First-principles data

Formula; Space group; Case; Functional; Remark; net magnetization [μ_B/atom]; observed
MoVS4; P-6m2; -; vdW-DF-cx; -; 0.12; -
cobalt mercury carbide Co3HgC; No. 221; -; optB88-vdW; -; 0.22; -
Li3Fe3PdO8; R-3m; +0.8% biaxial strain in the (0001) plane; AM05+U; -; 1.00; -
lithium nickel oxide; No. 12; at 10 GPa; PBE; -; 0.25; -
intermetallic SrNi5; No. 191; -; LDA; -; 0.00; -
NiPO3; -; nanosheet; PBEsol; not the ground state; 0.40; -
intermetallic Co2CuAl; No. 123; -; PW91; -; 0.32; -
calcium iron oxide CaFeO2; No. 123; -; PBE; -; 0.76; -
niobium vanadium nitride Nb3V2N5; No. 139; -0.5% biaxial strain in the (001) plane; PBEsol; -; 0.15; -
thulium; No. 194; -; r2SCAN; -; 1.10; saturation moment per atom = 7.14 μB
hafnium titanium cobalt silicide HfTiCoSi2; No. 119; -; LDA; -; 0.05; -
intermetallic IrCo7; No. 69; -; vdW-DF-cx; -; 1.37; -
Ba2Mn3As2O2; No. 119; -3% uniaxial strain along [110]; PBE; -; 0.40; -
cubic perovskite CaFeO3; Pm-3m; -; PBEsol; doubtful: the k-mesh, or the interpolation on it, may be too coarse; 0.68; -
B2 NiMn; -; -; PBE; -; 2.18; -
NdS; Fm-3m; -; PBEsol; -; 1.84; -
chromium platinum sulfide CrPtS4; No. 10; +0.75% uniaxial strain along [001]; rev-vdW-DF2; -; 0.40; -
nickel; -; -0.75% biaxial strain in the (001) plane; r2SCAN; -; 0.71; unstrained Ni (Fm-3m): saturation moment per atom = 0.616 μB (near 0 K)
hafnium chromium nitride HfCrN2; No. 44; -; PBE; -; 0.51; -
PtFe; Pm-3m; -; r²SCAN+rVV10; not the ground state; 1.83; PtFe (P4/mmm): net moment = 1.7 μB/atom
iron cobalt nickel boride FeCoNi2B2; No. 42; -; revTPSS; -; 0.54; -
calcium chromium nickel oxide CaCr3Ni4O12; No. 204; -; r2SCAN; -; 0.60; -
strontium hafnium iron oxide Sr2HfFeO6; No. 225; spins ferromagnetic; HSEsol; -; 0.20; -
Fe7CoNi6; P4/mmm; +1.2% uniaxial strain along [001]; PBEsol; -; 1.59; -